Simulation summary

PBEsol predicts that IrZrLiSi in F-43m, #216 (remark: without LO-TO splitting) has a highest-frequency Γ mode without LO–TO splitting of 420 cm⁻¹.
PBEsol predicts that CuFeTa2 in P4/mmm, #123 has a bulk modulus K of 220 GPa.
LAK gives Cs2NaFeI6 in P-3m1 a maximum site-projected spin moment of 3.839 μB.
sX-LDA predicts that Ta3Zr in Fm-3m, #225 has an atomic volume of 18.2 A^3/atom.
mBJ+SOC gives Na2GeMoN4 in I-4, #82 an electron band mass of 0.76 m_e.
r2SCAN predicts that Ca2BiNbO6 in C2/m has a transverse elastic wave velocity in the polycrystal of 3.112 km s⁻¹ and a Debye temperature (elastic) of 431.4 K.
HSE12s predicts that As4Te3 in R-3m, #166 has a density of states within about 0.2 eV of the Fermi energy of 0.082 states/eV per atom.
HSE06 gives In2SSe2 in Immm a calculated Eg^dir of 0.839 eV.
r2SCAN predicts that BaSrGa4O8 in P1 has an electron band mass of 0.37 m_e.
PBEsol gives Ni3CoGe2 in P4mm, #99 (under biaxial strain of +0.8% in the (001) plane) an atomic volume of 11.9 A^3/atom.
MACE-MPA-0 (machine-learned potential) predicts that Hg2ZnSeTe2 in P3m1 has an elastic constant C44 of 13.22 GPa, a polycrystalline Poisson's ratio ν (Hill average) of 0.333, a polycrystalline longitudinal sound velocity of 2.933 km s⁻¹, a transverse elastic wave velocity in the polycrystal of 1.469 km s⁻¹ and a Debye temperature (elastic) of 153.7 K.
r2SCAN predicts that Ti2ZrBa3O9 in Amm2, #38 (under 6 GPa) has a calculated Eg^dir of 2.664 eV.
r2SCAN gives Zn5Au in Cmmm, #65 an optical reflectance for 589 nm light of 84.02 %, a refractive index at 589 nm of 1.397, an Im(ñ) at 589 nm of 5.406 and an Im(ñ) at 193 nm of 1.798.
PET-OMAD-S (machine-learned potential) predicts that Ti4SnN2 in Cmcm has an atomic volume of 13.0 A^3/atom.
HSE06 predicts that B3N2As in R32, #155 has a calculated Eg^dir of 2.483 eV.
PET-OMAD-S (machine-learned potential) predicts that L12 SnPt3 in Pm-3m, #221 (uniaxially strained by -2% along [111]) has an E(ε) − E(0) of 3.871 meV atom⁻¹ and an axial stress under uniaxial loading (tensile positive) of -3.881 GPa.
PET-MAD-S 1.6 (machine-learned potential) predicts that Y2Ir6B in Fm-3m (+1% biaxial strain in the (001) plane) has an E(ε) − E(0) of 3.654 meV atom⁻¹ and a mean in-plane normal stress in the tension-positive convention of 3.672 GPa.
PBEsol predicts that B-divanadium pentoxide in C2/c, #15 has an atomic volume of 10.1 A^3/atom. As measured, V2O5 (Pmmn) has a volume of 12.65 Å³/atom (diffraction).
PBEsol gives AlGa2As3 in F222, #22 a density of 5.913 g/cm^3, a mean distance to the closest neighbouring atom of 2.610 Å, a unit-cell edge length a of 2.849 Å, a b-axis length of 7.156 Å, a c-axis lattice parameter of 21.55 Å and a mean distance between the arsenic site and the 6 closest atoms of 2.705 Å.
SG4 predicts that SnPb5Se6 in P-3m1, #164 (uniaxially strained by +1% along [0001]) has an E(ε) − E(0) of 0.386 meV atom⁻¹ and an axial stress under uniaxial loading (tensile positive) of 0.459 GPa.
SCAN gives Si3Bi4 in P-43m, #215 (under 2 GPa) a calculated bandgap energy of 0.00 eV.
PET-OMat-S (machine-learned potential) gives Pd3CoGe2Si2 in P4mm, #99 (remark: without LO-TO splitting) a highest-frequency Γ mode without LO–TO splitting of 395 cm⁻¹.
LDA predicts that SnPb3Se4 in C2/m, #12 (remark: doubtful: it includes the strain energy of another functional's geometry) has a formation enthalpy of -0.48 eV/atom.
rev-vdW-DF2 predicts that SO2Cl2 in Fdd2 (at 1 GPa) (remark: doubtful: it relaxed to a cell whose proportions differ from the given one's by over 8%) has a reciprocal of the direction-averaged inverse hole effective mass of 4.159 m_e.